DFT results

Within DFT (LDA), Ti3Cu4Sn2 intermetallic (P-62m, No. 189) is found to have an E_f of -0.2 eV per atom.

Within HISS+SOC, the magnesium zinc telluride MgZn2Te3 (Cmc2_1, No. 36) is found to have a calculated smallest valence-to-conduction band gap at the same k-point of 2.577 eV.

Within DFT-PBEsol, ordered Mg0.4Cd0.6S (Imm2, No. 44) is found to have an E_f of -1.0 eV per atom.

Within DFT-r2SCAN, monoclinic calcium acetylide-III is found to have a V/N of 16 A^3/atom. Experimentally, CaC2 (P-1) has a volume of 16.32 Å³/atom (diffraction).

Within DFT (LDA), ordered FeSn0.5Ge0.5 (Immm, No. 71) is found to have a DOS near EF (about ±0.4 eV) of 0.773 states/eV per atom.

Within PET-MAD-S 1.6 (machine-learned potential), BaAlSiF (P4/nmm, No. 129) is found to have a V/N of 22 A^3/atom.

Within DFT (LDA), the palladium silver oxide PdAgO2 (Pmna, No. 53) is found to have a V/N of 13 A^3/atom.

TiIr4Pt (F-43m) was studied in DFT-r2SCAN, where its V/N equals 16 A^3/atom.

Within evGW@r2SCAN, the rubidium silver yttrium chloride RbAg2YCl6 (R-3, No. 148) (on the lattice of KAg2YCl6) is found to have a calculated electronic band gap of 6.4 eV.

the indium scandium aluminum nitride InScAl3N5 (R3m, No. 160) (on the lattice of InGaAl3N5) was studied in DFT-PBEsol, where its total (electronic + ionic) dielectric constant equals 10.

Within vdW-DF2, 4H-zinc(II) sulfide is found to have a V/N of 22 A^3/atom. Experiment gives ZnS (P63mc) a volume of 19.81 Å³/atom (4-layer polytype, diffraction).

Within DFT-r2SCAN, Si6CSn2Ge3 (C2, No. 5) (-0.8% biaxial strain in the (001) plane) is found to have a lowest optical phonon frequency at Γ (imaginary shown as negative) of 79.74 cm-1.

Within r2SCAN+D3(BJ), γ-YDS (remark: doubtful: it includes the strain energy of another functional's geometry) is found to have an E_f of -3.5 eV per atom.

ZnO (P3m1) was studied in PBE0, where its calculated smallest valence-to-conduction band gap at the same k-point equals 3.094 eV. As measured, ZnO (wurtzite, P63mc) has a band gap of 3.37 eV (bulk).

L10 AuCu (P4/mmm, No. 123) (-0.8% uniaxial strain along [001]) was studied in DFT-HSE06, where its calculated electronic band gap equals 0.0 eV.

Within DFT-PBEsol, ordered GaAs0.5Sb0.5 (Cm, No. 8) (+3% uniaxial strain along [100]) is found to have an E(ε) − E(0) of 7.318 meV atom⁻¹ and a uniaxial stress (tension positive) of 3.053 GPa.

Within MS0, HfPdIn intermetallic (Cmcm, No. 63) is found to have a calculated electronic band gap of 0.0 eV.

strontium metaniobate (C2/m, No. 12) was studied in MACE-MPA-0 (machine-learned potential), where its lowest optical phonon frequency at Γ (imaginary shown as negative) equals 96.32 cm-1.

CuTl3Sb2Te2 (P-4m2, No. 115) was studied in DFT-PBEsol, where its V/N equals 34 A^3/atom.

Rb2Li2SnO4 (C2/m) was studied in DFT-PBEsol, where its lowest optical phonon frequency at Γ (imaginary shown as negative) equals 58.91 cm-1, its ⟨ε∞⟩ equals 3.627 and its zero-frequency electronic refractive index (directional average) equals 1.904.

Sn2SiC (P3m1, No. 156) (-1% uniaxial strain along [0001]) was studied in DFT-r2SCAN, where its lowest optical phonon frequency at Γ (imaginary shown as negative) equals 58.37 cm-1.

the magnesium scandium tin oxide MgSc2SnO6 (R3, No. 146) was studied in AM05 (remark: doubtful), where its orientationally averaged effective hole mass (harmonic average) equals 4.067 m0.

Within PBEsol+DMFT, Ti2AgAl3 intermetallic (Cmmm, No. 65) is found to have a largest persistent d-electron local moment in the paramagnet of 0.188 μ_B, a largest instantaneous d-shell magnetic moment of 1.665 μ_B and a quasi-particle mass in units of the bare band mass of 1.192.

Within GFN1-xTB (tight binding), B4PAs2Sb (R3m, No. 160) (+0.5% biaxial strain in the (11-20) plane) is found to have a lowest optical phonon frequency at Γ (imaginary shown as negative) of 78.13 cm-1.

Within SevenNet-l3i5 (machine-learned potential), Ta3W2Nb (P4/mmm) is found to have a lowest optical phonon frequency at Γ (imaginary shown as negative) of 60.17 cm-1.

ordered Sn0.25Si0.75O2 (Pmmm, No. 47) was studied in rigid-ion Morse (force field) (remark: without LO-TO splitting), where its ω_max(Γ) equals 1012 cm-1.

Within vdW-DF-cx, CaLaCu intermetallic (Cmcm, No. 63) (on the lattice of CaLaNi) is found to have a DOS near EF (about ±0.2 eV) of 1.222 states/eV per atom.

Within r2SCAN+D3(BJ), the barium scandium sulfide Ba3Sc2S6 (I4/mmm, No. 139) is found to have a lowest optical phonon frequency at Γ (imaginary shown as negative) of 45.34 cm-1, a ⟨ε∞⟩ of 5.282 and a zero-frequency electronic refractive index (directional average) of 2.298.

Within revTPSS, calcium thioaluminate (I422, No. 97) is found to have a calculated smallest valence-to-conduction band gap at the same k-point of 3.857 eV. In experiments on CaAl2S4 (Fddd), the optical gap is 4.83 eV (at 13 K, by optical absorption, on a single crystal).

the ruthenium tungsten oxide RuWO5 (Amm2, No. 38) was studied in PBEsol+DMFT, where its largest persistent d-electron local moment in the paramagnet equals 0.191 μ_B, its largest instantaneous d-shell magnetic moment equals 1.544 μ_B and its quasi-particle mass in units of the bare band mass equals 1.193.

Mg4Sb5As3 (P1) was studied in PET-OMat-S (machine-learned potential), where its V/N equals 33 A^3/atom.

Nb4AsP3 (C2) was studied in mBEEF, where its calculated electronic band gap equals 0.0 eV.